Relaxed structures from a DFT study of Cu on Dy's site in Dy2O3 (Ia-3)

They can include metastable forms and reference structures, such as a clean host or a free molecule. Learned potentials proposed many of the starting structures, and made any amorphous part.

A periodic cell (CuDy63O96, charge -1, atomic moments summing to 1 μB), relaxed in r2SCAN:
160
Lattice="-10.5989 -10.5989 0 -10.5989 0 -10.5989 0 -10.5989 -10.5989" pbc="T T T"
O -12.123 -11.967 -20.15
O -14.848 -14.398 -19.83
O -17.26 -16.941 -19.693
Dy -13.581 -15.889 -18.553
Dy -12.869 -10.589 -18.578
Dy -15.883 -13.241 -18.206
Dy -10.603 -7.961 -18.206
O -17.258 -14.85 -17.393
O -14.516 -11.642 -17.389
O -9.224 -9.553 -17.372
O -16.948 -19.701 -17.274
O -14.84 -17.394 -17.266
O -11.623 -12.085 -17.271
O -19.685 -17.26 -16.928
O -14.392 -14.525 -16.943
O -12.085 -9.225 -16.903
Dy -13.234 -18.212 -15.889
Dy -15.889 -15.901 -15.898
Dy -18.546 -13.591 -15.898
Dy -13.238 -12.899 -15.908
Dy -10.6 -10.594 -15.888
Dy -7.942 -8.288 -15.893
O -14.379 -19.839 -14.839
O -17.376 -17.273 -14.844
O -12.097 -14.533 -14.847
O -9.102 -11.971 -14.838
O -14.408 -9.225 -14.848
O -11.63 -17.415 -14.51
O -16.934 -14.403 -14.527
O -14.848 -12.097 -14.526
O -9.544 -9.097 -14.514
O -11.647 -6.796 -14.523
O -14.515 -16.949 -14.398
O -19.822 -14.858 -14.405
O -9.229 -14.854 -14.402
O -11.971 -11.649 -14.392
O -6.661 -9.555 -14.395
Dy -15.875 -18.558 -13.58
Dy -10.601 -13.254 -13.586
Dy -12.915 -5.296 -13.251
Dy -18.2 -15.892 -13.248
Dy -12.888 -15.925 -13.24
Dy -13.596 -10.599 -13.248
Dy -8.29 -10.597 -13.243
Dy -2.949 -10.62 -13.21
Dy -5.305 -13.251 -12.911
Dy -15.899 -13.248 -12.902
Dy -10.599 -7.942 -12.904
Dy -10.589 -18.625 -12.838
O -9.233 -16.954 -12.087
O -14.519 -14.861 -12.096
O -17.252 -11.63 -12.105
O -6.678 -11.645 -12.092
O -11.971 -9.553 -12.096
O -9.223 -6.341 -12.096
O -11.889 -20.281 -11.958
O -11.637 -14.417 -11.966
O -20.109 -12.148 -12.047
O -9.558 -12.095 -11.966
O -14.854 -9.102 -11.969
O -4.218 -9.118 -11.97
O -6.339 -6.802 -11.968
O -11.656 -3.811 -11.984
O -3.824 -11.981 -11.652
O -12.088 -17.307 -11.634
O -17.393 -14.52 -11.645
O -6.803 -14.529 -11.644
O -14.396 -11.974 -11.639
O -9.104 -9.223 -11.637
O -12.093 -6.669 -11.642
Dy -7.964 -18.232 -10.596
Dy -10.598 -15.919 -10.59
Dy -5.3 -15.897 -10.598
Dy -13.247 -13.6 -10.601
Dy -18.597 -12.861 -10.643
Dy -7.949 -12.908 -10.597
Dy -15.904 -10.601 -10.598
Dy -10.599 -10.598 -10.598
Dy -5.294 -10.596 -10.6
Dy -13.249 -8.289 -10.601
Dy -2.6 -8.337 -10.554
Dy -7.951 -7.598 -10.596
Dy -10.599 -5.279 -10.607
Dy -5.299 -5.299 -10.598
Dy -13.233 -2.966 -10.601
Cu -10.598 -0.004 -10.6
O -9.105 -14.528 -9.556
O -12.093 -11.974 -9.56
O -6.801 -9.223 -9.558
O -14.395 -6.668 -9.554
O -3.804 -6.678 -9.552
O -9.11 -3.891 -9.563
O -17.374 -9.217 -9.546
O -9.542 -17.387 -9.213
O -14.859 -14.395 -9.229
O -16.98 -12.08 -9.227
O -6.344 -12.095 -9.228
O -11.64 -9.102 -9.23
O -1.088 -9.05 -9.15
O -9.561 -6.78 -9.231
O -9.308 -0.918 -9.239
O -11.974 -14.857 -9.101
O -9.227 -11.644 -9.101
O -14.52 -9.553 -9.106
O -3.945 -9.568 -9.092
O -6.679 -6.337 -9.101
O -11.965 -4.244 -9.111
Dy -10.609 -2.574 -8.359
Dy -10.599 -13.255 -8.293
Dy -15.893 -7.947 -8.287
Dy -5.299 -7.95 -8.295
Dy -18.249 -10.577 -7.988
Dy -12.908 -10.6 -7.954
Dy -8.31 -5.273 -7.957
Dy -8.283 -15.901 -7.946
Dy -7.602 -10.598 -7.949
Dy -2.997 -5.306 -7.949
Dy -10.597 -7.942 -7.61
Dy -5.323 -2.639 -7.617
O -14.537 -11.642 -6.802
O -9.226 -9.548 -6.806
O -11.969 -6.343 -6.794
O -1.375 -6.339 -6.792
O -6.683 -4.249 -6.799
O -9.551 -14.4 -6.674
O -11.654 -12.1 -6.684
O -6.35 -9.1 -6.671
O -4.263 -6.794 -6.671
O -9.568 -3.783 -6.686
O -12.096 -9.226 -6.359
O -3.822 -3.924 -6.353
O -6.819 -1.358 -6.358
O -6.79 -11.972 -6.349
O -9.101 -6.665 -6.35
Dy -13.257 -12.909 -5.304
Dy -10.598 -10.604 -5.31
Dy -5.299 -10.598 -5.299
Dy -7.96 -8.298 -5.289
Dy -2.652 -7.606 -5.3
Dy -10.599 -5.299 -5.298
Dy -5.309 -5.296 -5.3
Dy 0 -5.299 -5.299
Dy -7.963 -2.985 -5.308
Dy -5.3 0.001 -5.299
O -9.113 -11.973 -4.294
O -6.806 -6.672 -4.255
O -1.513 -3.937 -4.269
O -9.575 -9.113 -3.926
O -6.357 -3.803 -3.931
O -4.251 -1.496 -3.923
O -11.973 -11.644 -3.826
O -6.682 -9.555 -3.808
O -3.939 -6.347 -3.804
Dy -10.595 -13.236 -2.991
Dy -5.315 -7.956 -2.99
Dy -8.328 -10.609 -2.62
Dy -7.616 -5.309 -2.644
O -3.938 -4.256 -1.504
O -6.349 -6.799 -1.367
O -9.074 -9.231 -1.048

A periodic cell (CuDy63O96, charge +1, atomic moments summing to 0.9 μB), relaxed in r2SCAN:
160
Lattice="-10.5989 -10.5989 0 -10.5989 0 -10.5989 0 -10.5989 -10.5989" pbc="T T T"
O -11.913 -11.83 -20.344
O -14.836 -14.381 -19.844
O -17.283 -16.959 -19.711
Dy -13.577 -15.879 -18.557
Dy -12.857 -10.59 -18.571
Dy -15.892 -13.239 -18.213
Dy -10.577 -7.951 -18.205
O -17.266 -14.851 -17.402
O -14.509 -11.636 -17.413
O -9.227 -9.562 -17.38
O -16.952 -19.708 -17.29
O -14.845 -17.391 -17.282
O -11.639 -12.086 -17.325
O -14.4 -14.525 -16.957
O -12.102 -9.23 -16.968
O -19.694 -17.273 -16.94
Dy -13.243 -18.211 -15.904
Dy -15.89 -15.898 -15.905
Dy -18.545 -13.588 -15.897
Dy -13.246 -12.907 -15.917
Dy -10.6 -10.599 -15.891
Dy -7.944 -8.293 -15.886
O -17.378 -17.28 -14.854
O -12.101 -14.536 -14.857
O -14.404 -9.228 -14.851
O -14.378 -19.841 -14.841
O -9.113 -11.971 -14.849
O -11.636 -17.425 -14.512
O -16.942 -14.409 -14.535
O -14.847 -12.101 -14.539
O -9.558 -9.103 -14.526
O -11.645 -6.796 -14.525
O -14.522 -16.953 -14.413
O -19.829 -14.851 -14.397
O -9.233 -14.859 -14.394
O -11.973 -11.65 -14.419
O -6.662 -9.554 -14.4
Dy -15.876 -18.555 -13.582
Dy -10.606 -13.253 -13.588
Dy -18.201 -15.902 -13.257
Dy -12.907 -15.915 -13.254
Dy -13.588 -10.604 -13.254
Dy -12.906 -5.31 -13.251
Dy -8.295 -10.597 -13.246
Dy -2.973 -10.646 -13.228
Dy -15.894 -13.255 -12.921
Dy -5.319 -13.25 -12.899
Dy -10.597 -7.944 -12.902
Dy -10.63 -18.599 -12.847
O -9.235 -17.037 -12.096
O -14.527 -14.862 -12.101
O -17.28 -11.64 -12.11
O -6.676 -11.637 -12.09
O -11.971 -9.551 -12.099
O -9.224 -6.332 -12.086
O -11.64 -14.43 -11.974
O -20.21 -12.065 -11.97
O -9.558 -12.095 -11.972
O -14.853 -9.115 -11.967
O -4.178 -9.107 -11.97
O -6.339 -6.805 -11.968
O -11.646 -3.816 -11.982
O -11.861 -20.359 -11.883
O -17.403 -14.518 -11.654
O -12.104 -17.322 -11.647
O -6.801 -14.535 -11.641
O -14.406 -11.979 -11.649
O -3.825 -11.972 -11.632
O -9.102 -9.221 -11.641
O -12.085 -6.664 -11.63
Dy -7.965 -18.233 -10.553
Dy -10.606 -15.911 -10.596
Dy -13.248 -13.599 -10.606
Dy -18.566 -12.873 -10.65
Dy -7.955 -12.905 -10.597
Dy -15.89 -10.608 -10.603
Dy -10.6 -10.6 -10.6
Dy -5.308 -10.589 -10.594
Dy -13.243 -8.293 -10.601
Dy -7.95 -7.599 -10.592
Dy -10.592 -5.287 -10.602
Dy -5.3 -5.299 -10.6
Dy -13.233 -2.964 -10.645
Dy -2.631 -8.324 -10.547
O -9.112 -14.534 -9.568
O -12.096 -11.977 -9.557
O -17.372 -9.225 -9.565
O -14.396 -6.662 -9.557
O -9.094 -3.875 -9.55
O -6.792 -9.219 -9.549
O -3.795 -6.679 -9.545
O -9.336 -0.838 -9.314
O -9.552 -17.382 -9.215
O -14.86 -14.393 -9.23
O -17.02 -12.091 -9.227
O -6.345 -12.083 -9.23
O -11.64 -9.103 -9.227
O -0.987 -9.133 -9.228
O -9.558 -6.768 -9.224
O -11.973 -14.866 -9.112
O -9.227 -11.646 -9.1
O -14.521 -9.56 -9.108
O -3.917 -9.557 -9.087
O -6.671 -6.335 -9.097
O -11.962 -4.16 -9.101
Dy -10.568 -2.598 -8.351
Dy -10.601 -13.254 -8.297
Dy -15.879 -7.947 -8.299
Dy -5.304 -7.942 -8.277
Dy -18.225 -10.552 -7.969
Dy -12.903 -10.601 -7.953
Dy -8.291 -15.888 -7.948
Dy -7.61 -10.594 -7.944
Dy -8.291 -5.283 -7.944
Dy -2.997 -5.295 -7.942
Dy -10.591 -7.945 -7.61
Dy -5.322 -2.643 -7.615
O -14.535 -11.644 -6.798
O -9.225 -9.548 -6.779
O -11.965 -6.339 -6.805
O -1.369 -6.347 -6.801
O -6.676 -4.245 -6.785
O -9.552 -14.402 -6.673
O -11.64 -12.095 -6.672
O -6.351 -9.096 -6.659
O -4.255 -6.788 -6.663
O -9.561 -3.772 -6.686
O -6.819 -1.356 -6.356
O -6.794 -11.97 -6.348
O -12.085 -9.227 -6.349
O -9.097 -6.662 -6.342
O -3.82 -3.918 -6.344
Dy -13.254 -12.905 -5.312
Dy -10.598 -10.598 -5.306
Dy -5.3 -10.598 -5.3
Dy -7.952 -8.291 -5.28
Dy -2.653 -7.609 -5.301
Dy -10.599 -5.3 -5.301
Dy -5.308 -5.3 -5.293
Dy 0 -5.299 -5.301
Dy -7.954 -2.986 -5.294
Dy -5.298 0.001 -5.3
O -1.503 -3.925 -4.258
O -9.095 -11.968 -4.229
O -6.798 -6.673 -4.241
O -9.559 -9.112 -3.872
O -6.353 -3.807 -3.916
O -4.245 -1.49 -3.908
O -11.971 -11.636 -3.817
O -6.689 -9.561 -3.785
O -3.931 -6.347 -3.796
Dy -10.62 -13.247 -2.993
Dy -5.305 -7.958 -2.985
Dy -8.341 -10.607 -2.627
Dy -7.621 -5.319 -2.641
O -3.914 -4.238 -1.488
O -6.362 -6.816 -1.355
O -9.285 -9.367 -0.853
Dy -5.299 -5.299 -0.001
Cu 0 0 0.001

A periodic cell (CuDy63O96, charge -2), relaxed in r2SCAN:
160
Lattice="-10.5989 -10.5989 0 -10.5989 0 -10.5989 0 -10.5989 -10.5989" pbc="T T T"
O -12.313 -12.123 -19.948
O -14.875 -14.424 -19.823
O -17.261 -16.936 -19.684
Dy -12.888 -10.57 -18.593
Dy -13.592 -15.899 -18.549
Dy -15.873 -13.234 -18.202
Dy -10.611 -7.968 -18.221
O -17.254 -14.844 -17.384
O -14.524 -11.627 -17.368
O -9.207 -9.546 -17.374
O -16.936 -19.694 -17.262
O -14.848 -17.388 -17.251
O -11.607 -12.089 -17.222
O -19.683 -17.25 -16.923
O -14.386 -14.517 -16.937
O -12.064 -9.221 -16.871
Dy -13.244 -18.206 -15.871
Dy -15.885 -15.886 -15.885
Dy -10.608 -15.89 -15.902
Dy -18.55 -13.589 -15.896
Dy -13.234 -12.882 -15.903
Dy -15.897 -10.598 -15.894
Dy -10.588 -10.592 -15.899
Dy -7.949 -8.283 -15.895
Dy -10.603 -5.306 -15.898
O -14.427 -19.829 -14.872
O -17.388 -17.256 -14.849
O -12.094 -14.514 -14.845
O -9.088 -11.976 -14.834
O -14.411 -9.224 -14.843
O -11.635 -17.375 -14.522
O -16.938 -14.39 -14.519
O -14.845 -12.09 -14.515
O -9.538 -9.093 -14.51
O -11.648 -6.801 -14.521
O -14.52 -16.94 -14.384
O -19.827 -14.862 -14.412
O -9.232 -14.857 -14.403
O -11.963 -11.635 -14.38
O -6.678 -9.556 -14.403
Dy -15.902 -18.557 -13.587
Dy -10.598 -13.246 -13.587
Dy -12.92 -5.302 -13.251
Dy -18.206 -15.882 -13.245
Dy -12.891 -15.897 -13.234
Dy -13.588 -10.596 -13.245
Dy -8.289 -10.6 -13.242
Dy -2.998 -10.591 -13.242
Dy -10.618 -18.579 -12.89
Dy -5.309 -13.26 -12.916
Dy -15.887 -13.241 -12.896
Dy -10.599 -7.949 -12.906
O -12.134 -19.952 -12.302
O -9.218 -16.919 -12.061
O -14.514 -14.85 -12.089
O -19.966 -12.284 -12.094
O -6.69 -11.666 -12.099
O -17.217 -11.622 -12.099
O -11.968 -9.554 -12.088
O -9.224 -6.35 -12.105
O -11.633 -14.385 -11.96
O -9.561 -12.092 -11.961
O -14.843 -9.093 -11.967
O -4.346 -9.139 -11.977
O -6.354 -6.791 -11.976
O -11.666 -3.816 -11.983
O -3.829 -11.996 -11.663
O -12.1 -6.68 -11.651
O -12.092 -17.22 -11.612
O -17.371 -14.529 -11.64
O -6.811 -14.536 -11.643
O -14.38 -11.967 -11.633
O -9.107 -9.228 -11.636
Dy -7.961 -18.201 -10.576
Dy -10.595 -15.905 -10.584
Dy -13.245 -13.594 -10.591
Dy -18.555 -12.926 -10.601
Dy -7.953 -12.913 -10.593
Dy -15.895 -10.595 -10.592
Dy -10.599 -10.599 -10.593
Dy -5.298 -10.615 -10.601
Dy -13.245 -8.289 -10.595
Dy -2.609 -8.327 -10.627
Dy -7.951 -7.606 -10.598
Dy -10.606 -5.289 -10.61
Dy -5.292 -5.314 -10.601
Dy -13.257 -2.986 -10.587
Cu -20.121 -10.392 -10.338
O -6.821 -9.236 -9.553
O -14.402 -6.676 -9.551
O -3.822 -6.682 -9.566
O -9.115 -3.942 -9.563
O -9.1 -14.514 -9.534
O -12.095 -11.969 -9.548
O -17.349 -9.2 -9.545
O -9.536 -17.366 -9.201
O -14.856 -14.41 -9.226
O -16.918 -12.074 -9.218
O -6.362 -12.112 -9.216
O -11.641 -9.104 -9.222
O -9.563 -6.805 -9.231
O -11.975 -14.846 -9.087
O -9.233 -11.641 -9.097
O -3.977 -9.585 -9.11
O -14.51 -9.546 -9.092
O -1.209 -8.943 -9.114
O -6.682 -6.345 -9.107
O -11.975 -4.329 -9.122
O -9.215 -1.102 -9.027
Dy -10.601 -13.248 -8.282
Dy -5.299 -7.966 -8.309
Dy -15.887 -7.944 -8.281
Dy -10.664 -2.611 -8.325
Dy -18.204 -10.583 -7.956
Dy -8.315 -5.293 -7.956
Dy -2.995 -5.329 -7.96
Dy -8.284 -15.893 -7.935
Dy -12.908 -10.6 -7.942
Dy -7.61 -10.602 -7.942
Dy -10.602 -7.948 -7.601
Dy -5.306 -2.654 -7.611
O -14.532 -11.651 -6.803
O -9.239 -9.559 -6.796
O -11.979 -6.351 -6.785
O -1.375 -6.34 -6.787
O -6.684 -4.261 -6.804
O -9.553 -14.398 -6.667
O -11.656 -12.099 -6.673
O -6.353 -9.105 -6.67
O -4.261 -6.813 -6.678
O -9.571 -3.807 -6.679
O -3.816 -3.946 -6.354
O -6.788 -11.974 -6.341
O -12.107 -9.223 -6.344
O -9.11 -6.676 -6.341
O -6.805 -1.376 -6.35
Dy -13.258 -12.922 -5.299
Dy -10.619 -10.601 -5.28
Dy -7.963 -8.309 -5.288
Dy -2.645 -7.614 -5.301
Dy -5.312 -5.315 -5.309
Dy -7.965 -2.996 -5.314
Dy -5.308 -0.009 -5.298
O -9.123 -11.971 -4.312
O -6.809 -6.684 -4.253
O -1.519 -3.953 -4.27
O -4.285 -1.527 -3.956
O -9.563 -9.116 -3.929
O -6.361 -3.82 -3.939
O -11.992 -11.667 -3.813
O -6.683 -9.567 -3.801
O -3.943 -6.354 -3.809
Dy -10.597 -13.249 -2.98
Dy -5.316 -7.96 -2.989
Dy -8.315 -10.65 -2.627
Dy -7.619 -5.31 -2.645
O -3.962 -4.283 -1.518
O -6.351 -6.803 -1.367
O -9.056 -9.187 -1.099
Dy -5.304 -5.304 -0.002

A periodic cell (CuDy63O96, charge -1, atomic moments summing to 1 μB), relaxed in r2SCAN:
160
Lattice="-10.5989 -10.5989 0 -10.5989 0 -10.5989 0 -10.5989 -10.5989" pbc="T T T"
O -12.031 -11.88 -20.236
O -14.84 -14.383 -19.838
O -17.268 -16.951 -19.702
Dy -13.576 -15.874 -18.559
Dy -12.862 -10.559 -18.593
Dy -15.883 -13.233 -18.213
Dy -10.61 -7.948 -18.196
O -17.256 -14.847 -17.403
O -14.512 -11.631 -17.402
O -9.221 -9.551 -17.379
O -16.941 -19.696 -17.274
O -14.838 -17.383 -17.274
O -11.626 -12.073 -17.3
O -19.682 -17.254 -16.926
O -14.39 -14.517 -16.95
O -12.086 -9.227 -16.891
Dy -13.24 -18.207 -15.895
Dy -15.888 -15.895 -15.904
Dy -10.6 -15.895 -15.9
Dy -18.544 -13.591 -15.905
Dy -13.234 -12.889 -15.922
Dy -10.594 -10.594 -15.896
Dy -5.3 -10.598 -15.898
Dy -7.94 -8.285 -15.897
O -12.097 -14.527 -14.855
O -14.383 -19.834 -14.844
O -17.377 -17.267 -14.849
O -9.101 -11.974 -14.839
O -14.412 -9.225 -14.845
O -11.633 -17.416 -14.515
O -16.932 -14.398 -14.531
O -14.841 -12.096 -14.533
O -9.546 -9.096 -14.518
O -11.648 -6.796 -14.518
O -14.517 -16.943 -14.405
O -19.819 -14.862 -14.416
O -9.232 -14.86 -14.396
O -11.967 -11.647 -14.402
O -6.666 -9.553 -14.397
Dy -15.882 -18.553 -13.587
Dy -10.601 -13.253 -13.589
Dy -18.198 -15.886 -13.25
Dy -13.588 -10.598 -13.252
Dy -12.891 -15.917 -13.247
Dy -8.293 -10.596 -13.246
Dy -2.964 -10.614 -13.211
Dy -12.916 -5.296 -13.247
Dy -5.31 -13.253 -12.908
Dy -15.89 -13.245 -12.908
Dy -10.597 -7.939 -12.903
Dy -10.618 -18.632 -12.837
O -9.235 -16.994 -12.085
O -14.515 -14.86 -12.096
O -20.035 -12.236 -12.089
O -6.688 -11.652 -12.096
O -17.232 -11.621 -12.1
O -11.967 -9.551 -12.096
O -9.225 -6.331 -12.095
O -11.935 -20.253 -11.972
O -11.631 -14.419 -11.968
O -9.563 -12.093 -11.968
O -14.843 -9.101 -11.966
O -4.249 -9.117 -11.976
O -6.343 -6.798 -11.971
O -11.659 -3.807 -11.986
O -17.378 -14.522 -11.651
O -12.101 -17.295 -11.64
O -6.807 -14.536 -11.641
O -14.381 -11.976 -11.646
O -3.834 -11.973 -11.646
O -9.104 -9.221 -11.638
O -12.089 -6.664 -11.636
Cu -10.602 -21.185 -10.609
Dy -7.977 -18.254 -10.583
Dy -10.601 -15.926 -10.591
Dy -5.301 -15.897 -10.598
Dy -13.243 -13.605 -10.6
Dy -18.57 -12.876 -10.636
Dy -7.957 -12.911 -10.598
Dy -15.884 -10.606 -10.592
Dy -10.6 -10.598 -10.598
Dy -5.314 -10.591 -10.604
Dy -13.243 -8.286 -10.599
Dy -2.63 -8.317 -10.561
Dy -7.955 -7.591 -10.596
Dy -10.597 -5.269 -10.605
Dy -5.3 -5.297 -10.597
Dy -13.221 -2.941 -10.614
O -9.109 -14.532 -9.56
O -12.095 -11.976 -9.557
O -17.365 -9.223 -9.552
O -6.816 -9.221 -9.551
O -14.392 -6.66 -9.556
O -9.098 -3.899 -9.558
O -3.821 -6.673 -9.546
O -9.539 -17.39 -9.21
O -14.854 -14.397 -9.225
O -16.949 -12.079 -9.221
O -6.355 -12.095 -9.23
O -11.636 -9.103 -9.228
O -9.567 -6.777 -9.228
O -9.264 -0.938 -9.229
O -11.973 -14.866 -9.102
O -9.232 -11.646 -9.099
O -3.966 -9.574 -9.098
O -14.511 -9.544 -9.1
O -1.163 -8.958 -9.11
O -6.683 -6.336 -9.1
O -11.964 -4.201 -9.113
Dy -10.581 -2.557 -8.366
Dy -10.601 -13.258 -8.293
Dy -5.309 -7.951 -8.289
Dy -15.889 -7.943 -8.289
Dy -18.236 -10.582 -7.988
Dy -12.905 -10.601 -7.95
Dy -8.308 -5.277 -7.95
Dy -8.282 -15.901 -7.948
Dy -7.61 -10.599 -7.944
Dy -3 -5.31 -7.945
Dy -10.597 -7.943 -7.607
Dy -5.316 -2.643 -7.609
O -14.533 -11.643 -6.798
O -9.231 -9.549 -6.794
O -11.967 -6.336 -6.802
O -1.38 -6.334 -6.779
O -6.681 -4.254 -6.792
O -9.551 -14.401 -6.678
O -11.652 -12.101 -6.678
O -6.357 -9.1 -6.664
O -4.266 -6.799 -6.665
O -9.565 -3.777 -6.684
O -6.786 -11.972 -6.351
O -12.098 -9.222 -6.357
O -6.815 -1.362 -6.353
O -9.102 -6.668 -6.342
O -3.821 -3.929 -6.347
Dy -13.258 -12.911 -5.299
Dy -10.605 -10.603 -5.3
Dy -5.3 -10.598 -5.299
Dy -7.964 -8.306 -5.276
Dy -2.654 -7.606 -5.291
Dy -5.31 -5.302 -5.293
Dy -0.001 -5.299 -5.298
Dy -7.959 -2.988 -5.303
O -9.112 -11.969 -4.307
O -1.517 -3.943 -4.27
O -6.808 -6.68 -4.247
O -9.572 -9.122 -3.899
O -6.36 -3.813 -3.923
O -4.258 -1.5 -3.923
O -11.977 -11.645 -3.817
O -6.687 -9.564 -3.796
O -3.942 -6.349 -3.794
Dy -10.589 -13.248 -3
Dy -5.315 -7.963 -2.983
Dy -8.336 -10.637 -2.607
Dy -7.622 -5.321 -2.638
O -3.931 -4.246 -1.495
O -6.359 -6.813 -1.359
O -9.171 -9.313 -0.965

A periodic cell (CuDy63O96, charge -1, atomic moments summing to 1 μB), relaxed in r2SCAN with forces of up to 0.11 eV/Å left:
160
Lattice="-10.5989 -10.5989 0 -10.5989 0 -10.5989 0 -10.5989 -10.5989" pbc="T T T"
Cu -10.584 -10.581 -21.123
O -11.964 -11.914 -20.257
O -14.84 -14.379 -19.837
O -17.274 -16.942 -19.699
Dy -13.584 -15.878 -18.555
Dy -12.841 -10.61 -18.627
Dy -10.585 -7.972 -18.251
Dy -15.894 -13.237 -18.21
O -17.271 -14.839 -17.388
O -14.513 -11.631 -17.416
O -9.213 -9.54 -17.392
O -16.929 -19.682 -17.26
O -14.848 -17.375 -17.269
O -11.638 -12.096 -17.299
O -19.702 -17.267 -16.953
O -12.086 -9.232 -16.989
O -14.402 -14.515 -16.945
Dy -13.25 -18.197 -15.888
Dy -15.902 -15.886 -15.897
Dy -18.558 -13.577 -15.88
Dy -13.245 -12.889 -15.92
Dy -15.901 -10.599 -15.894
Dy -10.592 -10.599 -15.925
Dy -7.949 -8.282 -15.904
O -14.419 -19.818 -14.867
O -17.401 -17.255 -14.852
O -12.095 -14.514 -14.861
O -9.101 -11.972 -14.865
O -14.397 -9.23 -14.859
O -11.648 -17.378 -14.523
O -16.948 -14.389 -14.52
O -14.851 -12.096 -14.529
O -9.559 -9.106 -14.533
O -11.642 -6.806 -14.536
O -14.53 -16.932 -14.399
O -9.226 -14.855 -14.396
O -19.836 -14.845 -14.392
O -11.967 -11.631 -14.419
O -6.679 -9.55 -14.405
Dy -15.905 -18.544 -13.594
Dy -10.599 -13.242 -13.604
Dy -13.587 -10.599 -13.253
Dy -8.293 -10.599 -13.259
Dy -3.003 -10.589 -13.252
Dy -12.909 -5.308 -13.253
Dy -18.211 -15.882 -13.238
Dy -12.905 -15.89 -13.246
Dy -10.64 -18.575 -12.875
Dy -5.3 -13.257 -12.911
Dy -15.916 -13.234 -12.893
Dy -10.597 -7.952 -12.911
O -12.099 -20.027 -12.242
O -9.22 -16.959 -12.078
O -14.529 -14.841 -12.098
O -6.679 -11.651 -12.102
O -17.285 -11.623 -12.076
O -11.966 -9.559 -12.093
O -9.229 -6.349 -12.095
O -11.642 -14.383 -11.977
O -9.558 -12.091 -11.976
O -14.836 -9.1 -11.973
O -4.312 -9.111 -11.971
O -6.352 -6.787 -11.975
O -11.649 -3.83 -11.976
O -20.183 -12.088 -11.925
O -12.094 -6.683 -11.65
O -12.101 -17.231 -11.622
O -17.394 -14.514 -11.636
O -6.799 -14.533 -11.643
O -14.397 -11.968 -11.648
O -3.818 -11.974 -11.646
O -9.098 -9.228 -11.647
Dy -7.989 -18.239 -10.58
Dy -15.894 -15.9 -10.602
Dy -10.593 -15.886 -10.606
Dy -13.249 -13.589 -10.598
Dy -18.584 -12.871 -10.573
Dy -7.951 -12.904 -10.601
Dy -15.891 -10.595 -10.593
Dy -10.597 -10.596 -10.598
Dy -5.304 -10.601 -10.604
Dy -13.244 -8.29 -10.596
Dy -2.612 -8.334 -10.639
Dy -7.945 -7.606 -10.599
Dy -10.602 -5.306 -10.592
Dy -13.208 -2.955 -10.617
O -12.096 -11.966 -9.551
O -17.375 -9.221 -9.554
O -14.396 -6.662 -9.555
O -3.797 -6.686 -9.564
O -9.095 -3.959 -9.568
O -9.1 -14.511 -9.547
O -6.797 -9.229 -9.548
O -0.976 -9.152 -9.302
O -9.551 -17.366 -9.223
O -14.847 -14.41 -9.227
O -16.895 -12.084 -9.226
O -6.358 -12.096 -9.224
O -11.636 -9.102 -9.221
O -9.553 -6.811 -9.22
O -11.966 -14.844 -9.102
O -9.228 -11.635 -9.103
O -3.903 -9.57 -9.122
O -14.515 -9.543 -9.095
O -6.665 -6.353 -9.102
O -11.973 -4.235 -9.117
O -9.13 -1.13 -9.001
Dy -10.599 -13.242 -8.287
Dy -5.279 -7.962 -8.305
Dy -15.895 -7.939 -8.287
Dy -10.557 -2.62 -8.323
Dy -18.2 -10.606 -7.957
Dy -2.986 -5.314 -7.963
Dy -8.288 -15.889 -7.946
Dy -12.902 -10.595 -7.939
Dy -7.608 -10.595 -7.942
Dy -8.289 -5.307 -7.949
Dy -10.595 -7.952 -7.591
Dy -5.294 -2.653 -7.608
O -14.52 -11.647 -6.798
O -9.229 -9.564 -6.775
O -1.362 -6.358 -6.814
O -11.969 -6.339 -6.8
O -6.666 -4.264 -6.797
O -9.555 -14.393 -6.664
O -11.638 -12.088 -6.665
O -6.343 -9.101 -6.666
O -4.249 -6.807 -6.679
O -9.545 -3.813 -6.675
O -3.797 -3.942 -6.351
O -6.798 -11.967 -6.339
O -12.095 -9.223 -6.332
O -9.1 -6.681 -6.333
O -6.786 -1.378 -6.341
Dy -13.25 -12.916 -5.298
Dy -15.9 -10.599 -5.304
Dy -10.606 -10.597 -5.269
Dy -7.951 -8.31 -5.273
Dy -2.64 -7.62 -5.319
Dy -10.597 -5.297 -5.299
Dy -5.294 -5.31 -5.301
Dy -0.002 -5.3 -5.303
Dy -7.945 -2.999 -5.308
O -6.794 -6.682 -4.252
O -1.501 -3.936 -4.253
O -9.112 -11.963 -4.218
O -9.557 -9.103 -3.89
O -6.347 -3.822 -3.928
O -4.274 -1.517 -3.946
O -11.988 -11.66 -3.807
O -6.685 -9.567 -3.776
O -3.925 -6.359 -3.811
Dy -10.607 -13.227 -2.95
Dy -5.303 -7.961 -2.987
Dy -8.368 -10.596 -2.554
Dy -7.61 -5.318 -2.642
O -3.922 -4.253 -1.499
O -6.354 -6.816 -1.361
O -9.247 -9.287 -0.91
Dy -5.298 -5.298 0
